Within PBEsol+U, CuInMn2Te4 (space group I-42m, no. 121) is found to have a maximum spin magnetic moment on a single atom of 4.515 Bohr magnetons.
Se4Ti3 (space group C2/m, no. 12) (2 GPa) was studied in DFT (PBEsol) (remark: doubtful), where its maximum spin magnetic moment on a single atom equals 0.000 Bohr magnetons.
Cl2H4MnO2 (space group C2/m, no. 12) (+3% uniaxial strain parallel to [001]) was studied in HSE06 hybrid DFT (remark: not the ground state), where its maximum spin magnetic moment on a single atom equals 4.597 Bohr magnetons.
FeO4Sb (space group I4_1md, no. 109) (ferromagnetic order) was studied in SCAN, where its maximum spin magnetic moment on a single atom equals 2.814 Bohr magnetons.
Within r2SCAN meta-GGA, ilmenite-type NiO3Ti (+1% uniaxial strain parallel to [0001]) is found to have a maximum spin magnetic moment on a single atom of 1.646 Bohr magnetons, an E(ε) − E(0) of 0.642 meV per atom and an axial stress under uniaxial loading (tensile positive) of 2.271 GPa. As measured, unstrained NiO3Ti (R-3) has an ordered moment of 2.3 μB (for Ni, neutron diffraction).
Ti8CoPd3 (space group P4/mmm) (+3% biaxial strain in the (110) plane) was studied in DFT (PBEsol) (remark: doubtful), where its maximum spin magnetic moment on a single atom equals 0.586 Bohr magnetons.
Cr2Se3 (space group P-31c) was studied in HSE06 hybrid DFT, where its maximum spin magnetic moment on a single atom equals 3.212 Bohr magnetons. In experiments on Cr2Se3 (R-3), the ordered moment is 2.6 μB (for Cr, 6.5 K, quoted from the magnetic structure study of Adachi et al.).
MnS6Y2Zr (space group R3, no. 146) ((10-10) biaxial strain, ε = +1.6%) was studied in DFT (PBEsol), where its maximum spin magnetic moment on a single atom equals 4.181 Bohr magnetons, its E(ε) − E(0) equals 3.001 meV per atom and its mean biaxial stress (tension positive) equals 1.434 GPa.
beta-Ni2O7P2 was studied in DFT-LDA, where its maximum spin magnetic moment on a single atom equals 1.605 Bohr magnetons.
BaInVF6 (space group P3m1) (spins up-up-down) was studied in WC, where its maximum spin magnetic moment on a single atom equals 1.795 Bohr magnetons.
Bi2MnO6 (space group P-31m, no. 162) was studied in HSE06 hybrid DFT (remark: not the ground state), where its maximum spin magnetic moment on a single atom equals 3.240 Bohr magnetons.
CoMnVS4 (space group Cm) (spins parallel) was studied in HSEsol, where its maximum spin magnetic moment on a single atom equals 3.118 Bohr magnetons.
NaFeS2 (space group I-42d) (on the lattice of AgFeS2) was studied in r2SCAN meta-GGA, where its maximum spin magnetic moment on a single atom equals 3.362 Bohr magnetons.
CdCr2O6Sn (space group R3, no. 146) was studied in mTASK, where its maximum spin magnetic moment on a single atom equals 3.122 Bohr magnetons.
Within DFT-LDA, Cl6KNiRh (space group P312, no. 149) is found to have a maximum spin magnetic moment on a single atom of 1.399 Bohr magnetons.
ScCr2AlO6 (space group R3) was studied in PBEsol+SOC, where its maximum spin magnetic moment on a single atom equals 2.799 Bohr magnetons and its max. abs. orbital moment on a single atom equals 0.029 Bohr magnetons.
Within HSE06 hybrid DFT, F2HgMn (space group C2/m, no. 12) ((001) biaxial strain, ε = +2%) is found to have a maximum spin magnetic moment on a single atom of 4.649 Bohr magnetons.
Within PBE+U, K2CrSi3O9 (space group P1) is found to have a maximum spin magnetic moment on a single atom of 2.120 Bohr magnetons.
Within HSE06 hybrid DFT, Sr3NbFe2O9 (space group P-3m1) (remark: doubtful: differences from other cells or methods may come from unequal k-meshes, smearings or other settings) is found to have a maximum spin magnetic moment on a single atom of 3.869 Bohr magnetons.
Within HSEsol, inverse Heusler AlCoMn2 (space group F-43m, no. 216) (remark: doubtful) is found to have a maximum spin magnetic moment on a single atom of 3.689 Bohr magnetons.
Mo2O12Y5 (space group C2/m, no. 12) (+3% strain along the [100] axis, no transverse cell relaxation) was studied in HSE06 hybrid DFT, where its maximum spin magnetic moment on a single atom equals 0.349 Bohr magnetons.
Within SCAN+rVV10, Nb3S8V (space group P-6m2, no. 187) is found to have a maximum spin magnetic moment on a single atom of 1.066 Bohr magnetons.
AgAu7CoSn3 (space group Imm2, no. 44) was studied in HSE06 hybrid DFT, where its maximum spin magnetic moment on a single atom equals 2.022 Bohr magnetons.
Within DFT-LDA, BFe (space group Cmcm, no. 63) (120° spiral magnetic order) is found to have a maximum spin magnetic moment on a single atom of 0.911 Bohr magnetons and a total energy with respect to the ferromagnetically initialised state of 69.19 meV per Fe atom. In the lab, BFe (Pnma) shows an ordered moment of 1.1 μB (for Fe, 4 K, magnetisation).
Within DFT (PBEsol), Br2Cl4K2Mn (space group I4/mmm, no. 139) (+1.2% uniaxial strain parallel to [001]) is found to have a maximum spin magnetic moment on a single atom of 2.877 Bohr magnetons, a magnetocrystalline anisotropy energy (MAE, easy axis positive) of -0.039 meV per atom, a magnetocrystalline anisotropy constant K (K > 0 for an easy axis) of -0.241 MJ/m³, an atomic orbital magnetic moment (most magnetic element) of -0.004 Bohr magnetons, an E(ε) − E(0) of 0.126 meV per atom and an axial stress under uniaxial loading (tensile positive) of 0.173 GPa.
LuNiO3 (space group Pnma, no. 62) was studied in HSE12, where its maximum spin magnetic moment on a single atom equals 1.100 Bohr magnetons. In experiments on LuNiO3 (Pnma), the ordered moment is 1.4 μB (for Ni, the larger of two Ni sites' moments, at 2 K, by neutron diffraction, on a powder).
CaGe3Mn3O12Si (space group R-3, no. 148) (in the CaCu3SiGe3O12 lattice) was studied in DFT (PBEsol), where its maximum spin magnetic moment on a single atom equals 4.193 Bohr magnetons.
Within rMGGAC, CuF2 (space group Cmce, no. 64) (remark: not the ground state) is found to have a maximum spin magnetic moment on a single atom of 0.831 Bohr magnetons. Measurements on CuF2 (P21/c) find an ordered moment of 0.75 μB (for Cu, at 1.9 K, by neutron diffraction, on a powder).
CoGaLuO4 (space group Cm, no. 8) (12 GPa) was studied in Hartree-Fock, where its maximum spin magnetic moment on a single atom equals 2.771 Bohr magnetons.
Within HSE06 hybrid DFT, CoCu2O3 (space group Cmmm, no. 65) (remark: not the ground state; doubtful) is found to have a maximum spin magnetic moment on a single atom of 2.698 Bohr magnetons.
Cl6CrCuRb2 (space group P-3m1, no. 164) (parallel magnetic moments) was studied in mBEEF, where its maximum spin magnetic moment on a single atom equals 2.985 Bohr magnetons.
Within HSE06 hybrid DFT, FeNa3O4 (space group I4/mmm, no. 139) (remark: not the ground state) is found to have a maximum spin magnetic moment on a single atom of 3.160 Bohr magnetons.